{"compound": "monoclinic zirconium dioxide", "observed": "a = 5.151, b = 5.212, c = 5.317 Å (high-resolution neutron powder diffraction, on the paper's own axes), density 5.83 g/cm³ (monoclinic)", "method": "GGA-PBEsol", "lattice parameter along the a axis [Å]": 5.128, "length of lattice vector b [Å]": 5.213, "lattice parameter c [Å]": 5.295, "calculated density [g/cm^3]": 5.865, "mean nearest-neighbour distance [Å]": 2.083, "β angle of the conventional unit cell [°]": 99.61}
{"compound": "Ru2GeSi", "space_group": "P21", "method": "GGA-PBE", "lattice parameter along the a axis [Å]": 4.807, "length of lattice vector b [Å]": 4.817, "lattice parameter c [Å]": 4.825}
{"compound": "In4Al4As3Sb5", "space_group": "Cm", "method": "GGA-PBEsol", "lattice parameter along the a axis [Å]": 7.551, "length of lattice vector b [Å]": 4.360, "lattice parameter c [Å]": 28.66}
{"compound": "In3P2As", "space_group": "I-4m2", "method": "GGA-PBEsol", "lattice parameter along the a axis [Å]": 4.204, "lattice parameter c [Å]": 17.86}
{"compound": "MgZn7O8", "space_group": "Pm", "method": "GGA-PBE", "lattice parameter along the a axis [Å]": 7.766, "length of lattice vector b [Å]": 3.293, "lattice parameter c [Å]": 7.766, "β angle of the conventional unit cell [°]": 94.19}
{"compound": "In2AlP3", "space_group": "P3m1", "method": "GGA-PBE", "lattice parameter along the a axis [Å]": 4.104, "lattice parameter c [Å]": 10.06}
{"compound": "Zn18Te17Cl", "space_group": "R3m", "method": "GGA-PBEsol", "lattice parameter along the a axis [Å]": 12.87, "lattice parameter c [Å]": 21.00}
{"compound": "In4CN3", "space_group": "Pm-3m", "method": "GGA-PBEsol", "lattice parameter along the a axis [Å]": 4.679}
{"compound": "CoAgAl2", "space_group": "P4/mmm", "system": "under -3% of biaxial strain in the (001) plane (on the ordered crystal's own axes)", "method": "GGA-PBEsol", "lattice parameter along the a axis [Å]": 2.764, "lattice parameter c [Å]": 7.041}
{"compound": "TaWS2Se2", "space_group": "Pm", "method": "PBE+D3(BJ)", "lattice parameter along the a axis [Å]": 5.706, "length of lattice vector b [Å]": 3.295, "lattice parameter c [Å]": 6.394, "calculated density [g/cm^3]": 8.425, "mean nearest-neighbour distance [Å]": 2.467, "β angle of the conventional unit cell [°]": 105.8}
{"compound": "SnSTe", "space_group": "P3m1", "method": "r2SCAN+D3(BJ)", "lattice parameter along the a axis [Å]": 3.882, "lattice parameter c [Å]": 12.56}
{"compound": "In3GaSe3S", "space_group": "P3m1", "system": "Ge substituting for Ga, 1 in 4", "method": "r2SCAN+D3(BJ)", "lattice parameter along the a axis [Å]": 3.934, "lattice parameter c [Å]": 16.57, "average bond length at the dopant site (4 nearest neighbors) [Å]": 2.610, "atomic volume change ΔΩ/Ω_0 [%]": 0.720}
{"compound": "Mg4GaBi", "space_group": "R-3m", "method": "GGA-PBEsol", "lattice parameter along the a axis [Å]": 4.666, "lattice parameter c [Å]": 23.63, "calculated density [g/cm^3]": 4.204, "mean nearest-neighbour distance [Å]": 2.752, "shortest nearest-neighbor distance [Å]": 2.645}
{"compound": "TaW3S4Se4", "space_group": "P3m1", "method": "PBE+D3(BJ)", "lattice parameter along the a axis [Å]": 3.253, "lattice parameter c [Å]": 24.74}
{"compound": "In2SeS", "system": "atomically thin sheet, under -1.2% of biaxial strain in its plane", "method": "GGA-PBEsol", "lattice parameter along the a axis [Å]": 3.861, "out-of-plane distance between the outermost atoms [Å]": 5.311}
{"compound": "ScAlN2", "space_group": "R3m", "method": "r²SCAN", "lattice parameter along the a axis [Å]": 3.259, "lattice parameter c [Å]": 16.25, "calculated density [g/cm^3]": 3.331, "mean nearest-neighbour distance [Å]": 1.948, "shortest nearest-neighbor distance [Å]": 1.888}